First-principles data

| Formula | Symmetry | Functional | Result | expt. |
|---|---|---|---|---|
| tetragonal BiNbO4 (bismuth niobate) | I41/a | HSE | calculated lowest direct bandgap 4.19 eV | BiNbO4 (P-1): band gap 3.36 eV (powder, diffuse reflectance) |
| Cs4SnSeCl4 | C2/m | r2SCAN+rVV10 | calculated lowest direct bandgap 2.08 eV | - |
| orthorhombic potassium lanthanum technetium oxide (KLaTc2O6) | Pmma | r²SCAN | calculated lowest direct bandgap 1.39 eV | - |
| orthorhombic Cu2SiSe3 | Imm2 | HSE | calculated lowest direct bandgap 0.66 eV; density ρ 5.16 g cm⁻³ | Cu2SiSe3 (β, monoclinic, Cc): density 5.15 g/cm³ |
| tetragonal lanthanum gold indium antimonide (La2Au2InSb) | I-42d | GGA-PBE | calculated lowest direct bandgap 0.12 eV | - |
| monoclinic manganese technetium oxide (MnTcO4) | P2/c | r²SCAN | calculated lowest direct bandgap 0.81 eV | - |
| monoclinic La(CN2)Cl | P21/m | HSE | calculated lowest direct bandgap 5.06 eV | - |
| OsSi4As3P | P1 | r²SCAN | calculated lowest direct bandgap 1.92 eV | - |
| rhombohedral strontium copper zinc phosphide (Sr3CuZnP3) | R3 | HSE | calculated lowest direct bandgap 1.17 eV | - |
| Cu3BrCl2 | I-4m2 | HSE | calculated lowest direct bandgap 2.35 eV | - |
| tetragonal Ca(BH4)2 (calcium borohydride) | P-4m2 | HSE | calculated lowest direct bandgap 5.64 eV | - |
| triclinic potassium strontium niobium oxide (KSrNbO4) | P-1 | HSE | calculated lowest direct bandgap 5.93 eV | - |
| monoclinic Gd5O4(SeO3)2Br3 | C2/m | r2SCAN+rVV10 | calculated lowest direct bandgap 3.98 eV | - |
| rhombohedral IrSi3As3 | R3c | HSE | calculated lowest direct bandgap 1.27 eV | IrSi3As3 (Cm): smallest direct gap 1.55 eV (powder, diffuse reflectance) |
| orthorhombic rubidium barium tantalum sulfide (RbBaTaS4) | Pnma | HSEsol | calculated lowest direct bandgap 3.35 eV; calculated band gap in the presence of spin-orbit coupling 3.32 eV; density ρ 4.37 g cm⁻³; energy relative to competing phases -18 meV/atom | - |
| K2CeBr6 | C2/m | HSE | calculated lowest direct bandgap 2.67 eV | - |
| orthorhombic thallium copper nickel chloride (Tl2CuNiCl6) | Cmcm | r2SCAN+U | calculated lowest direct bandgap 0.52 eV | - |
| tetragonal FeSbO4 (iron antimonate) | I41md | r2SCANh | calculated lowest direct bandgap 2.86 eV; density ρ 6.12 g cm⁻³ | FeSbO4 (rutile, P42/mnm): density 6 g/cm³ (powder) |
| ZnSO2 | I-42d | GGA-PBE | calculated lowest direct bandgap 3.36 eV | - |
| KAgC2O5 | P1 | r2SCANh | calculated lowest direct bandgap 4.18 eV; density ρ 3.43 g cm⁻³; energy relative to competing phases 48 meV/atom | - |
| AgSH | Aem2 | HSE | calculated lowest direct bandgap 3.24 eV | - |
| AcOF | P4/nmm | HSE | calculated lowest direct bandgap 5.91 eV; density ρ 8.11 g cm⁻³; energy relative to competing phases -64 meV/atom | AcOF (CaF2 type, Fm-3m): density 8.28 g/cm³ (X-ray density from lattice constants, X-ray diffraction) |
| O'3-sodium nickel oxide | C2/m | r2SCAN+U | calculated lowest direct bandgap 1.03 eV | - |
| cubic potassium calcium beryllium fluoride (K2CaBeF6) | Fm-3m | r2SCAN0 | calculated lowest direct bandgap 10.91 eV; density ρ 3.17 g cm⁻³; energy relative to competing phases 161 meV/atom | - |